[PET-MAD-S 1.6 (machine-learned potential)] K2S (Fm-3m): directionally averaged lattice thermal conductivity κ_L at 300 K = 3.942 W/m-K, isotropic average of the lattice thermal conductivity tensor at 300 K in the absence of isotopic disorder = 3.966 W/m-K
[PET-OMAD-S (machine-learned potential)] AlNaSi (No. 129): atomic volume = 20.5 Å3/atom [experiment: volume = 21.03 Å³/atom (diffraction)]